| Compound | Symmetry | System | lab value | Theory | Result |
|---|---|---|---|---|---|
| urea phase IV (CH<sub>4</sub>N<sub>2</sub>O) | - | - | - | rVV10 | reciprocal of the direction-averaged inverse hole effective mass 2.856 m_e |
| AlCrF<sub>6</sub> | P4/mmm, No. 123 | P4/mmm ordering, 33% unlike pairs | - | DFT-PBEsol | magnetic moment per atom 0.38 Bohr magnetons per atom |
| Mg6CuGa2 | P-62m | - | - | hybrid DFT (HSE06) | atomic volume 19.3 A^3/atom |
| BaO<sub>9</sub>Pb<sub>2</sub>Sc<sub>4</sub> | R-3m, No. 166 | - | - | WC | reciprocal of the direction-averaged inverse hole effective mass 1.633 m_e |
| VSn3S7Se | P3m1 | - | - | rVV10 | a 3.687 Å; lattice constant c 23.13 Å; ρ<sub>calc</sub> 4.333 g/cm³; avg. NN distance r<sub>NN</sub> 2.583 Å; minimum first-shell distance around Sn 2.607 Å; distance from tin to the furthest atom in its first coordination sphere 2.712 Å |
| LaAgIn2Al | I-4m2 | - | - | DFT-PBEsol | mean density of states in a window of roughly ±0.2 eV centred on E<sub>F</sub> 0.265 states/eV per atom |
| BaAlInPo4 | P422 | - | - | DFT-PBEsol | computed energy gap 0.35 eV |
| Al<sub>2</sub>Co<sub>3</sub>Si | P4/mmm, No. 123 | moments aligned ferromagnetically | - | DFT (r2SCAN) | mean density of states in a window of roughly ±0.4 eV centred on E<sub>F</sub> 0.314 states/eV per atom; spin polarization near E<sub>F</sub> 53.01 %; largest local spin magnetic moment μ<sub>spin</sub> 0.702 Bohr magnetons |
| O<sub>9</sub>Si<sub>4</sub>Sr | C2, No. 5 | - | - | HISS | B<sub>0</sub> 164 GPa |
| Co7Sn | Fm-3m | - | - | PBEsol+DMFT | largest screened d-shell local moment in the paramagnetic phase 0.874 Bohr magnetons; maximum instantaneous local moment of a d shell 1.674 Bohr magnetons; quasiparticle mass enhancement factor m*/m<sub>b</sub> 2.132 |
| post-perovskite GeMgO<sub>3</sub> | - | biaxially strained by -0.5% in the (001) plane | unstrained GeMgO3 (Pbca): optical gap 5.68 eV (polycrystal, 295 K, diffuse reflectance) | optB88-vdW | computed smallest direct gap 2.886 eV |
| BiHf<sub>4</sub>Pd<sub>4</sub>Sb<sub>3</sub> | Fmm2, No. 42 | at the lattice parameters of Hf<sub>4</sub>Ni<sub>4</sub>BiSb<sub>3</sub> | - | r²SCAN+D3(BJ) | mean density of states in a window of roughly ±0.4 eV centred on E<sub>F</sub> 0.615 states/eV per atom |